{"formula": "ordered Cd0.5Hg0.5Se", "sg": "#31", "case": "Hg-site Al, 12.5% Al-doped", "xc": "DFT-PBE", "calculated gap between the highest occupied and lowest unoccupied levels [eV]": 0.000}
{"formula": "ordered W0.5Mo0.5O3", "sg": "#31", "case": "isolated sheet, 1 monolayer", "xc": "r²SCAN+rVV10", "formation enthalpy [eV per atom]": -2.14}
{"formula": "CoFe3B2", "sg": "#42", "case": "(110)-oriented surface, 7.2 Å thick film", "xc": "MACE-MPA-0 (machine-learned potential)", "surface formation energy [J m-2]": 2.79}
{"formula": "m-HfO2", "case": "(001)-oriented surface, 7.9 Å thick film", "xc": "DFT-PBE", "surface formation energy [J m-2]": 1.27}
{"formula": "AlGaSc2O6", "sg": "#146", "case": "Al-site Pb, 1 of 4 replaced", "xc": "DFT-PBEsol", "length of lattice vector a [Å]": 5.197, "cell parameter along the c axis [Å]": 13.85, "mean distance between the dopant and its 6 nearest neighbours [Å]": 2.289, "lattice volume change on a per-atom basis [%]": 5.904}
{"formula": "Cs3HF2", "sg": "#71", "case": "neutral O in an interstitial position, 30-site supercell", "xc": "PBE0", "calculated widest band gap in the vicinity of the Fermi level [eV]": 5.137, "calculated gap between the highest occupied and lowest unoccupied levels [eV]": 5.137}
{"formula": "W2Mo", "sg": "Fmmm", "xc": "PET-OMAD-S (machine-learned potential)", "atomic volume [Å³ per atom]": 15.6}
{"formula": "In4GaSb4As", "sg": "Imm2", "xc": "DFT-r2SCAN", "mass density [g/cm³]": 5.571, "average nearest-neighbor distance ⟨dNN⟩ [Å]": 2.709, "length of lattice vector a [Å]": 4.515, "unit-cell parameter b [Å]": 22.67, "cell parameter along the c axis [Å]": 6.355, "average distance d_avg from As to the 4 nearest atoms [Å]": 2.634}
{"formula": "Pt2HfSe6", "sg": "#12", "case": "isolated sheet, 2-layer", "xc": "GLLB-SC", "calculated minimum vertical band gap [eV]": 1.138}
{"formula": "SiGe5", "sg": "#119", "case": "(100)-oriented surface, film thickness: 4.0 Å, termination: H", "xc": "DFT-r2SCAN", "slab thickness between the outermost non-H nuclei [Å]": 2.000, "shortest distance between non-H atoms [Å]": 2.376}
{"formula": "Sn4S6TeSe", "sg": "#6", "xc": "PBE+D3(BJ)", "remark": "doubtful", "G_VRH [GPa]": 18.46, "isotropic Young's modulus in the Voigt–Reuss–Hill (VRH) scheme [GPa]": 45.75, "Voigt-Reuss-Hill Poisson ratio ν_VRH": 0.239}
{"formula": "SnHfGeSiO8", "sg": "Pm", "xc": "DFT-PBEsol", "remark": "doubtful: the cell and its end members may not have kept one structure", "mixing energy relative to SnGe2SiO8 and SnHf2SiO8 in the Pm structure [meV atom⁻¹]": 15.67}
{"formula": "In2Pd", "case": "thin film exposing the (010) face, t_film ≈ 7 Å, surface ∥ parent {100}_tet", "xc": "DFT-r2SCAN", "work function Φ [eV]": 4.45}
{"formula": "Sb2SeTe2", "sg": "#160", "xc": "r²SCAN+D4", "calculated minimum vertical band gap [eV]": 0.234, "measured": "Sb2SeTe2 (alloy, R-3m): band gap = 0.42 eV (98 K, FTIR)"}
{"formula": "FeNi3", "sg": "#139", "case": "(100)-oriented surface, 3.5 Å thick film", "xc": "DFT-PBEsol", "work function Φ [eV]": 4.87}
{"formula": "ScY2LaO6", "sg": "#146", "case": "neutral Sc antisite on the Y site (site 2 of 2), 40-atom supercell, referenced to the pure elements", "xc": "DFT-PBE", "formation energy E_f [eV]": -0.01}